Calculated properties

| Formula | Space group | System | Method | Remark | Result | measured |
|---|---|---|---|---|---|---|
| HfZn₆O₈ | No. 225 | - | LDA | - | hole effective mass (harmonic mean over directions) 0.860 mₑ | - |
| BiMg₂Ca₄AsSb₂ | No. 6 | - | HSE06 | - | electron effective mass m* 0.30 mₑ | - |
| IrRhAgGa | F-43m | - | r2SCAN | - | E_f -0.01 eV atom⁻¹ | - |
| C15 Co₂Nb | - | - | MACE-MPA-0 (machine-learned potential) | - | volume per atom 12.8 Å³/atom | volume = 12.95 Å³/atom (diffraction) |
| Pt₂ZrHfSe₄Te₄ | No. 12 | - | vdW-DF2 | - | electronic DOS in a window of about ±0.4 eV centered on the Fermi energy 0.293 states/eV per atom | - |
| Pt₆SiGe₃ | No. 12 | -0.8% uniaxial strain along [100] | PET-OMAD-S (machine-learned potential) | - | ΔE vs. the undeformed cell 0.397 meV per atom; uniaxial stress σ (positive in tension) -0.991 GPa | - |
| InAlB2SbP3 | Pmm2 | - | r2SCAN | - | E_f -0.03 eV atom⁻¹ | - |
| CdCaSrAsSb | No. 36 | +1% uniaxial strain along [100] | HSE06 | - | first-shell Sb bond distance (max.) 3.404 Å; average lateral strain -0.328 % | - |
| NbHfZrN₃ | No. 156 | - | r2SCAN | - | lowest zone-center optical phonon frequency (negative if imaginary) 119.3 cm-1 | - |
| OsMn₅ | No. 65 | - | r2SCAN | doubtful: it relaxed to a cell whose proportions differ from the given one's by over 8%; without LO-TO splitting | top zone-centre optical mode 278 cm-1 | - |
| K₂RbTeF | No. 123 | - | HSE06 | - | theoretical minimum vertical band gap 3.065 eV | - |
| NS | No. 14 | at 6 GPa | rVV10 | - | volume per atom 13.9 Å³/atom | - |
| GeS2 | P42/nmc | - | PET-MAD-S 1.6+D3(BJ) (machine-learned potential) | - | volume per atom 22.4 Å³/atom | GeS2 (I-42d): volume = 22.88 Å³/atom (diffraction) |
| CoPt8 | I4/mmm | +1.5% biaxial strain in the (001) plane, other dimensions held | HSE06 | - | theoretical band-gap energy 0.00 eV | - |
| LiNaK₂Te₂ | No. 115 | - | PET-OMat-S (machine-learned potential) | - | bulk modulus B_0 18 GPa | - |
| Sn₂YCa | No. 38 | - | PBEsol | - | Poisson's ratio (Voigt–Reuss–Hill average) 0.267; aggregate compressional wave velocity V_P 4.221 km/s; speed of sound (shear waves, polycrystal) 2.380 km/s; Debye temperature from elastic constants 260.7 K | - |
| Mo₂W₂Si₇Ge | No. 107 | - | PET-MAD-S 1.6 (machine-learned potential) | - | volume per atom 13.5 Å³/atom | - |
| RbKCs₂O₄Cl₂ | No. 8 | - | r2SCAN | - | volume per atom 28.2 Å³/atom | - |
| Mg₃Cd₂S₂Te₃ | No. 160 | +1% biaxial strain in the (0001) plane | PET-MAD-S 1.6 (machine-learned potential) | - | volume per atom 30.2 Å³/atom | - |
| BeSeO₄ | No. 82 | - | PBEsol | - | C33 67.31 GPa; C44 28.96 GPa; Poisson's ratio (Voigt–Reuss–Hill average) 0.165; aggregate compressional wave velocity V_P 4.467 km/s; speed of sound (shear waves, polycrystal) 2.830 km/s; Debye temperature from elastic constants 393.3 K | - |
| MnGe₂SeTe₂ | No. 156 | - | PBEsol+SOC | not the ground state | maximum local spin moment 4.226 Bohr magnetons; magnitude of the largest atomic orbital magnetic moment 0.020 Bohr magnetons | - |
| Al₂Se₅ | No. 12 | -3% uniaxial strain along [010] | SevenNet-0+D3(BJ) (machine-learned potential) | - | ΔE vs. the undeformed cell 5.092 meV per atom; uniaxial stress σ (positive in tension) -2.184 GPa | - |
| Pd₂RbK₃O₄ | No. 8 | - | r2SCAN | - | highest Γ-point phonon frequency of the simulation cell 530.6 cm-1; enthalpy of mixing ΔH_mix from the Immm end members Rb₂PdO₂ and K₂PdO₂ 5.114 meV per atom | - |
| MgS₂ | No. 58 | on the lattice of MgSe2 | HLE17 | - | theoretical band-gap energy 2.31 eV | - |